Calculated properties

the (11-20) TaNbN surface [P3m1] (film thickness 4.6 Å) was studied in r2SCAN+SOC, where its E_vac − EF equals 3.51 eV.

Within PBE, an O_{i}⁰ center in Ca3PbF8 [Pm-3m] (supercell size: 24 atoms) is found to have a maximum host-atom displacement of 0.605 Å.

Li2SbNbO6 [R-3] was studied in HSE06, where its theoretical widest gap in the density of states around EF equals 4.246 eV and its theoretical HOMO-LUMO gap equals 4.246 eV.

A Nb_{Li}⁰ center (site 2 of 2) in Li2TaNbS6 [R3] (supercell size: 30 atoms) was studied in optB86b-vdW (remark: doubtful), where its net spin magnetization integrated over the cell equals 0.448 Bohr magnetons and its maximum local spin moment equals 0.175 Bohr magnetons.

Within LDA, a (010) slab of MgZn2S3 (slab thickness ca. 12 Å, Miller indices {110} referred to the underlying cubic lattice) is found to have an E_vac − E_VBM of 6.15 eV.

Within PBEsol, a V_{P}⁰ center (site 1 of 2) in Al5P2As3 [Cm] (30 atoms per supercell, pure elements as reference) is found to have a formation enthalpy of 4.10 eV.

Bi substituting for Si (site 4 of 4) in SnSi4Ge5 [Cm] (1 in 12) was studied in PET-OMat-S (machine-learned potential), where its substitutional energy equals 0.94 eV.

Within PBE, ZrTiH2 [Pm] is found to have a formation energy of -0.36 eV per atom.

Within HSE06, the (010) In4AlP3Sb2 surface [Cm] (film thickness 8.5 Å) is found to have a theoretical bandgap energy of 1.68 eV.

Within PBEsol, the (110) RuCo3Ni2 surface [Pmmm] (film thickness 8.1 Å) is found to have a mean nearest-neighbor separation of 2.415 Å, a separation of the film's two opposite outermost atomic planes of 6.114 Å and a shortest interatomic distance of 2.371 Å.

the (11-20) In2PSb surface [R-3m] (film thickness 7.9 Å) was studied in PBEsol+SOC (remark: doubtful), where its N(E) within ~0.2 eV of EF equals 0.482 states/eV per atom.

Within PBEsol, an ultrathin sheet of PtSTe (remark: doubtful) is found to have a conduction band minimum below the vacuum level of 3.80 eV.

A N_{O} center in lithium chromite [C2/m] (site fraction 1/16) was studied in PBE, where its lattice constant a equals 4.947 Å, its b-axis lattice constant equals 2.936 Å, its lattice constant c equals 5.131 Å, its avg. dopant–NN distance (6 neighbors) equals 2.051 Å and its lattice volume change on a per-atom basis equals -0.054 %.

In experiments on BaTiO3 (tetragonal, P4mm), the band gap is 3.3 eV. Within AM05, rhombohedral barium metatitanate is found to have a theoretical widest gap in the density of states around EF of 2.288 eV and a theoretical HOMO-LUMO gap of 2.288 eV.

Within PBEsol, the (11-20) CdZnO2 surface [R3m] (film thickness 10.1 Å) is found to have a mean nearest-neighbor separation of 1.977 Å, a separation of the film's two opposite outermost atomic planes of 8.922 Å and a shortest interatomic distance of 1.857 Å.

Within HSE06, the (110) chalcopyrite copper indium ditelluride surface (film thickness 8.7 Å) is found to have a conduction band minimum below the vacuum level of 3.71 eV.

NbSnS4 [P2/m] was studied in PBE+D3(BJ), where its lattice constant a equals 5.600 Å, its b-axis lattice constant equals 3.509 Å, its lattice constant c equals 6.448 Å, its crystallographic density Dx equals 4.454 g/cm³, its mean nearest-neighbor separation equals 2.493 Å and its lattice angle β of the conventional cell equals 90.67 °.

Ti8C3N [C222] was studied in PBEsol, where its N(E) within ~0.4 eV of EF equals 0.667 states/eV per atom and its excess enthalpy over a mechanical mixture of I41/amd Ti2N and I41/amd Ti2C equals -5.247 meV per atom.

Within AM05, CsKSe [F-43m] is found to have a theoretical minimum direct band gap of 2.502 eV.

An Au_{Zn} center in Cu4Zn [I4/m] (25% Au substitution) was studied in PBE, where its N(E) within ~0.4 eV of EF equals 0.292 states/eV per atom.

Within HSEsol, an ultrathin sheet of BiP2V3C6 is found to have a theoretical bandgap energy of 0.48 eV.

Within LDA, the (111) antifluorite disodium telluride surface (film thickness 4.1 Å) is found to have a mean nearest-neighbor separation of 3.048 Å, a separation of the film's two opposite outermost atomic planes of 1.857 Å and a shortest interatomic distance of 3.048 Å.

Within PET-OMat-S (machine-learned potential), BaAsBr [Cc] is found to have a Hill-averaged shear modulus GH of 8.36 GPa, an E_VRH of 22.65 GPa, a Poisson's ratio νH in the Hill approximation of 0.355, a polycrystalline P-wave velocity of 2.852 km/s, an aggregate shear-wave velocity VS of 1.353 km/s and a θD from elastic constants of 138.0 K.

the (010) HfTiN surface [Cmmm] (film thickness 11.2 Å) was studied in PBE, where its N(E) within ~0.2 eV of EF equals 0.845 states/eV per atom.

Within r2SCAN, the (001) HfMoN2O2 surface [C2/m] (film thickness 13.0 Å) is found to have an E_vac − E_VBM of 7.30 eV.

A neutral Sb vacancy (next to 6 Se) in GeSb2Se2Te2 [R3m] (28-atom cell) was studied in optB88-vdW, where its theoretical widest gap in the density of states around EF equals 0.384 eV and its theoretical HOMO-LUMO gap equals 0.000 eV.

An ultrathin sheet of MoSeTe [P6_3mc] (3L) was studied in HSE06@PBE (remark: doubtful: the step to a band edge, which was taken from another method's bands, may not hold here), where its E_vac − E_VBM equals 3.75 eV.

Within PBE, FePdSi2 [P2_1] is found to have a formation energy of -0.42 eV per atom.

The (0001) surface of NbMo2 [P-3m1] (14.0 Å film) was studied in rVV10, where its E_vac − EF equals 4.16 eV.

In experiments on Al4CO4 (Cmc21), the formation enthalpy is -2.652 eV/atom (powder, 298.15 K, vapour pressure measurements). Al4CO4 [Cmc21] was studied in r2SCAN (remark: doubtful: it includes the strain energy of another functional's geometry), where its formation energy equals -2.50 eV per atom.

Within PBE, an ultrathin sheet of tantalum disulphide is found to have an E_vac − EF of 5.07 eV.

A Si_{Ga} center in gallium monophosphide [P3m1] ((0001)-oriented, in-plane biaxial strain of +0.75%, 1 of 18 sites doped) was studied in PET-OMat-S (machine-learned potential), where its substitutional energy equals 0.72 eV.